Computed values

We ran LDA on AlIr₂TaSr [I4̄m2] and found that its volume is 19 Å3/atom.
When ZrTi3Si4 [Cm] (-2% uniaxial strain along [100]) is calculated with r2SCAN, the min. optical phonon freq. at Γ (imag. as negative) is 157.7 cm-1.
We ran HISS on ordered Ta₀.₅Nb₀.₅Ru₂Pt [I4/mmm] and found that its volume is 14 Å3/atom.
When ordered Zn₀.₂Hg₀.₈S₀.₈Te₀.₂ [I4̄] is calculated with PBEsol, the min. optical phonon freq. at Γ (imag. as negative) is 26.19 cm-1.
When ZnAlPO [Pca21] is calculated with MACE-MPA-0 (machine-learned potential), the volume is 16 Å3/atom.
We ran HSE06 on In₃Ru [P4₂/mnm] and found that its theoretical band gap is 0.6 eV.
When Ga₃PAs₂ [P3m1] (+1% strain applied along the [0001] axis) is calculated with PBEsol on HSE06 bands + spin-orbit coupling, the orientation-averaged electron mobility at 300 K is 5264 cm² V⁻¹ s⁻¹, the μ_n (∥ stress, 300 K) is 5362 cm² V⁻¹ s⁻¹, the average μ_e perpendicular to the stress direction at T = 300 K is 5215 cm² V⁻¹ s⁻¹, the hole mobility at 300 K averaged over x, y and z is 593.5 cm² V⁻¹ s⁻¹, the hole mobility along the stress direction at 300 K is 185.0 cm² V⁻¹ s⁻¹ and the average hole mobility perpendicular to the stress at 300 K is 797.8 cm² V⁻¹ s⁻¹.
We ran r2SCAN on cubic ReO₃ (+0.5% strain applied along the [111] axis) and found that its product of resistivity and electron mean free path in the ab plane is 13.12 10⁻¹⁶ Ω m², its ρλ along the c-axis is 12.84 10⁻¹⁶ Ω m², its strain energy is 0.212 meV/atom and its tension-positive uniaxial stress is 1.024 GPa.
When Al₃Cu₃Ni₂ [P6̄2m] is calculated with HSE06, the electronic DOS in a window of about ±0.2 eV centered on the Fermi energy is 0.227 states/eV per atom.
We ran r2SCAN+D4 on MgBaOPo [P6₃mc] (under biaxial strain of +2% in the (0001) plane) and found that its theoretical band gap is 2.5 eV.
When SrPt3Ga2 [P6/mmm] is calculated with optB86b-vdW, the enthalpy of formation is -0.9 eV atom⁻¹.
We ran r2SCAN on BiIn₂Au₂Sb [P4̄m2] (under biaxial strain of +1% in the (001) plane) and found that its cell parameter a is 4.827 Å, its cell length c is 6.688 Å, its ρ_calc is 10.17 g/cc, its ⟨d_NN⟩ is 2.910 Å, its min. Sb–1NN distance is 3.025 Å and its longest Sb–X distance (X = first-shell neighbor) is 3.413 Å.
We ran r2SCAN+D3(BJ)+SOC on Nb₂TiCN₂ [I4/mmm] and found that its electronic DOS in a window of about ±0.2 eV centered on the Fermi energy is 0.333 states/eV per atom.
We ran MS0 on ordered In₀.₇₅Ga₀.₂₅Te₀.₅Se₀.₂₅S₀.₂₅ [Cm] and found that its m_e* is 0.16 m₀.
When Ga₃Ca [Pm3̄m] is calculated with PBEsol, the volume is 19 Å3/atom.
When ZrSc7Bi4 [I-42m] (on the lattice of ZrSc7Sb4) is calculated with r2SCAN+SOC, the electronic DOS in a window of about ±0.4 eV centered on the Fermi energy is 0.795 states/eV per atom.
We ran B3PW91 on NiAs-type BaO (under biaxial strain of +2% in the (101̄0) plane) and found that its theoretical band gap is 4.2 eV. In the lab, unstrained BaO (cubic, Fm-3m) shows a band gap of 3.8 eV (300 K).
We ran PBEsol on Bi₂ScNaO₆ [R3] (under biaxial strain of -3% in the (0001) plane) and found that its min. optical phonon freq. at Γ (imag. as negative) is 110.9 cm-1.
When Co₆Ti₂Sc₃Lu [Cm] is calculated with PBEsol+DMFT, the largest lasting magnetic moment of any d shell in the paramagnetic regime is 0.311 μB, the largest instantaneous d-shell magnetic moment is 1.608 μB and the QP mass enhancement is 1.519.
We ran HSE06 on PbSiCSn [R3m] and found that its enthalpy of formation is 0.7 eV atom⁻¹.
When Sc4Au6CuAg [I4mm] is calculated with HSE06, the volume is 18 Å3/atom.
When ordered RbNa₀.₅Li₀.₅Te [P4̄m2] is calculated with PBEsol, the directionally averaged long-wavelength refractive index is 2.105 and the refractive index difference n_e − n_o is -0.053.
When Cu₃K₂RbAsP [R3m] is calculated with r2SCAN, the volume is 24 Å3/atom.
When AgBa₂NaBr₆ [R3] is calculated with r2SCAN, the ρ_calc is 4.219 g/cc, the ⟨d_NN⟩ is 2.943 Å, the cell parameter a is 7.784 Å and the average nearest-neighbor distance around Ba (CN = 6) is 3.249 Å.
When ordered HgSn₀.₅Ge₀.₅As₂ [I4̄] is calculated with r2SCAN, the volume is 27 Å3/atom.
We ran rVV10 on Mo₃SSe₅ [P3m1] and found that its polycrystalline shear modulus in the Voigt-Reuss-Hill approximation is 27.75 GPa, its aggregate Young's modulus Y (VRH) is 69.85 GPa, its c11 is 146.8 GPa, its c12 is 9.14 GPa, its c13 is 29.67 GPa and its c33 is 48.57 GPa.
When ferruccite (NaBF₄) (under 3 GPa pressure) is calculated with r2SCAN, the theoretical band gap is 9.5 eV.
When Ge₃N₄ [I4̄3d] is calculated with PET-MAD-S 1.6 (machine-learned potential), the volume is 11 Å3/atom.
When Sn₂Ir₂Zn [P3̄m1] is calculated with PBEsol, the c33 is 266.9 GPa, the c44 is 65.16 GPa, the ν_H is 0.343, the isotropic aggregate V_P is 4.277 km/s, the v_t (polycrystal) is 2.092 km/s and the Θ_D (elastic) is 267.4 K.
When FePdOTe [P4/nmm] is calculated with r2SCAN (remark: doubtful: it relaxed to a cell whose proportions differ from the given one's by over 8%), the electronic DOS in a window of about ±0.2 eV centered on the Fermi energy is 0.436 states/eV per atom, the spin polarization ratio near the Fermi energy is -27.84 % and the largest atomic spin magnetic moment is 3.807 μB.
We ran PET-MAD-S 1.6 (machine-learned potential) on zincblende ZnS [F4̄3m] (under biaxial strain of +1.6% in the (110) plane) and found that its volume is 20 Å3/atom. Measurements on unstrained ZnS (F-43m) find a volume of 19.09 Å³/atom (diffraction).
We ran PBEsol on SnRhCo₂Y₂ [C2/m] (using the Y₂Co₂RhGe cell parameters) and found that its electronic DOS in a window of about ±0.2 eV centered on the Fermi energy is 0.838 states/eV per atom.